DFT results

* CsNC (space group Amm2), on the lattice of CsNO: r2SCAN theoretical smallest direct gap 5.319 eV
* CdZnSSe (space group R3m): PBEsol volume 23 Å³/atom
* zinc blende CuO, at p = 1 GPa: LDA density 6.228 g/cm³, mean distance to the nearest neighbour 1.903 Å, shortest distance from Cu to another atom 1.903 Å; vs observed: CuO (C2/c) at ambient pressure: density = 6.4 g/cm³ (293 to 298 K)
* InAl (space group P4/mmm): r2SCAN theoretical band gap 0.0 eV
* PdPt (space group I4$_1$/amd), applied [001]–[110] shear of +3.6%: LDA density of states within about 0.2 eV of the Fermi level 1.807 states/eV per atom, mean Fermi velocity 2.952 10⁵ m/s, energy relative to the unstrained cell 4.920 meV/atom, shear stress 3.250 GPa
* Al$_2$RhRu$_3$Ti$_2$ (space group P4/mmm): PET-OMAD-S (machine-learned potential) volume 14 Å³/atom
* Sn$_3$Ga$_3$CaSr$_2$H$_3$ (space group R3), keeping the Sr$_2$CaGa$_3$Ge$_3$H$_3$ lattice: PBEsol (remark: without LO-TO splitting) highest zone-center phonon frequency 1267 cm-1
* GaBP$_2$ (space group P3m1), -1% strain applied along the [0001] axis: PBE theoretical smallest direct gap 0.902 eV
* TiIrO4 (space group Cmmm), +2% uniaxial strain along [001], other dimensions held: MACE-MPA-0 (machine-learned potential) energy relative to the unstrained cell 4.931 meV/atom, uniaxial stress, positive in tension 7.236 GPa
* AlScYN$_3$ (space group P3m1): PBEsol bulk modulus 203 GPa
* WZrO$_5$ (space group I4mm), at p = 6 GPa: PBE lattice constant a 5.321 Å, lattice constant c 9.381 Å, density 4.439 g/cm³, mean distance to the nearest neighbour 1.860 Å, mean distance from the Zr site to its 5 nearest neighbours 2.005 Å
* MgKF$_3$ fluoroperovskite, (001)-plane biaxial strain: +1.2%: GLLB-SC theoretical band gap 12.6 eV
* NiPd (space group R$\bar{3}$m), (0001)-plane biaxial strain: +0.75%: PBE lattice constant a 2.719 Å, lattice constant c 12.64 Å, density 10.16 g/cm³, mean distance to the nearest neighbour 2.627 Å, shortest distance from Pd to its first shell of neighbours 2.627 Å, longest distance from Pd to its first shell of neighbours 2.719 Å
* Cd$_2$RbCsF$_6$ (space group Fm$\bar{3}$m), +2% strain applied along the [111] axis: PET-OMat-S (machine-learned potential) energy relative to the unstrained cell 1.143 meV/atom, uniaxial stress, positive in tension 0.990 GPa
* PtHfSi (space group F$\bar{4}$3m): PBE formation energy -1.0 eV/atom
* NiVP (space group F$\bar{4}$3m), applied [001]–[110] shear of +1.2%: PBE net magnetic moment 0.6 μB/atom
* ReTiSe$_4$ (space group P$\bar{6}$m2): LDA density of states within about 0.2 eV of the Fermi level 0.751 states/eV per atom, largest spin moment on one atom 0.000 μB
* GaLiO$_2$ (space group P4/mmm), uniaxial strain ∥ [001]: +1.6%, transverse dimensions constant: LDA mean distance to the nearest neighbour 1.915 Å, shortest distance from Li to its first shell of neighbours 1.915 Å, longest distance from Li to its first shell of neighbours 2.058 Å
* matlockite-type BaFCl (space group P4/nmm), at 4.5 GPa: r2SCAN+D4 hole mass (harmonic mean over directions) 1.359 m_e
* CdZnO$_2$ (space group Cm), (010)-plane biaxial strain: +1%: PET-OMAD-S (machine-learned potential) volume 14 Å³/atom
* tetragonal TiBaO$_3$ (space group P4mm), (001)-plane biaxial strain: +1%: PBEsol (remark: without LO-TO splitting) highest zone-center phonon frequency 509 cm-1; vs observed: unstrained TiBaO3 (P4mm): highest zone-centre phonon = 519 cm⁻¹ (polycrystal, Raman)
* CSi$_2$ (space group C2/m): LDA theoretical band gap 0.0 eV
* ceria (CeO2) (space group Fm-3m): r2SCAN volume 13 Å³/atom; vs observed: volume = 13.20 Å³/atom (diffraction)
* TaBiO$_4$ (space group Cmmm): PBE formation energy -2.0 eV/atom
* SiGe (space group P3m1), (0001)-plane biaxial strain: +1.6%: PBE volume 23 Å³/atom
* Zn$_2$CdMgSe$_4$ (space group Cm): PW91 hole mass (harmonic mean over directions) 0.303 m_e
* VOCl, nanosheet, biaxially strained in plane by +2%: HSE06 largest spin moment on one atom 1.884 μB
* TaS2, sheet, +0.75% biaxial strain in its plane: r2SCAN work function 5.1 eV
* Nb$_2$O$_5$ (space group Pmm2), (010)-plane biaxial strain: +1.6%: PBEsol longest distance from O to its first shell of neighbours 2.120 Å, strain normal to the (010) plane -0.987 %
* AlBaSi (space group P$\bar{6}$m2), (0001)-plane biaxial strain: -0.5%: r2SCAN strain normal to the (0001) plane 0.259 %
* Ni$_2$PtFe (space group Pmm2), -0.75% strain applied along the [100] axis: SevenNet-l3i5 (machine-learned potential) volume 12 Å³/atom
* Sr2AuCrO4 (space group P4/mmm): PBEsol (remark: not the ground state) density 7.132 g/cm³, mean distance to the nearest neighbour 2.203 Å, lattice constant a 4.107 Å, lattice constant c 6.740 Å, mean distance from the Au site to its 4 nearest neighbours 2.053 Å